compound & symmetry & system & theory & remark & result & lab value \\
\hline
spherocobaltite (cobalt carbonate) & - & - & r2SCAN+D4 & in its own antiferromagnetic order & net moment 0.0 μB/atom & - \\
Ag2In2GeSe6 & Cc & on the r2SCAN+rVV10 structure & G0W0@r2SCAN & - & computed least direct gap 1.57 eV & band gap = 1.62 eV (100 K, optical absorption edge) \\
rutile zinc fluoride & - & - & r2SCAN+D3 & - & bulk modulus 119 GPa & bulk modulus = 105.2 GPa (adiabatic) \\
PbCuAsS3 & Pmn21 & - & HSEsol & - & volume 22 Å³/atom & volume = 22.49 Å³/atom (diffraction) \\
cubic tin(II) telluride & - & - & PBE+D3 & - & bulk modulus 46 GPa & bulk modulus = 42 GPa (rock-salt) \\
cubic Laves phase YFe$_{2}$ & - & - & PBE+D3 & - & net moment 1.0 μB/atom & saturation moment per atom = 0.967 μB (0 K) \\
rhombohedral Tl$_{3}$AsSe$_{3}$ (thallium arsenic selenide) & R3m, No. 160 & - & RPBE & it relaxed far from the starting structure & bulk modulus 2 GPa & - \\
orthorhombic Cs$_{2}$CuCl$_{4}$ (cesium tetrachlorocuprate) & Pnma, No. 62 & - & vdW-DF2 & in its own antiferromagnetic order & net moment 0.0 μB/atom & Cs2CuCl4 (tetragonal layered, I4/mmm): saturation moment per atom = 0.1557 μB (in the basal plane, 2 K, SQUID magnetization) \\